Compound & Space group & System & experiment & Functional & Remark & Result \\
\hline
SrCa2F6 & P-3m1 & - & - & r²SCAN+rVV10 & - & calculated band gap 7.67 eV \\
Hf24Ti7OsO64 & Cm & - & - & r2SCAN & - & volume 11.0 Å³/atom \\
Cs₂₀Ag₂Cu₈GeNb₈MoTe₄₀ & C2 & - & - & r2SCAN & - & volume 40.9 Å³/atom \\
La₂AsO₂ & P4₂/mnm & ISPIN = 1 & - & r2SCAN & - & formation energy -2.94 eV/atom \\
W₆MoSi₁₄N₂₈ & R3 & - & - & r²SCAN+rVV10 & - & volume 10.3 Å³/atom \\
vanadium(IV) sulfide & P6̄2c & - & - & r²SCAN+rVV10 & - & net magnetic moment 0.00 μB/atom \\
Cs₃YF₆ & Ia3̄ & - & Cs3YF6 (I4/mmm): volume 23.21 Å³/atom (diffraction) & r²SCAN+rVV10 & - & volume 25.1 Å³/atom \\
TcPt₃ & Pm3̄m & - & - & r2SCAN & the magnetic order is undecided & largest atomic moment 2.23 μB; magnetisation 0.63 T; size of the spin polarisation at Fermi level 43 %; lead of parallel spins over the best other order 0.0 meV per magnetic atom \\
YBeSiO4(OH) & P21/c & - & - & r²SCAN+U ΔSCF, scaled to measurement & - & estimated energy of Ce³⁺'s lowest 4f-5d absorption 3.63 eV \\
Bi₂ZrO₅ & Pnma & - & - & HSE06 & - & calculated least direct gap 2.46 eV; calculated band gap with spin-orbit coupling 2.09 eV; density 9.17 g/cm³; energy above competing phases 77 meV/atom \\
hexagonal diamond Si & P63/mmc & (0001) surface & Si (Fd-3m): surface energy 1.24 J/m² & r2SCAN & - & surface energy 1.80 J/m2 \\
Th₂SiTe₂ & R3̄m & - & - & HSE06 & without spin-orbit coupling & calculated band gap 0.15 eV \\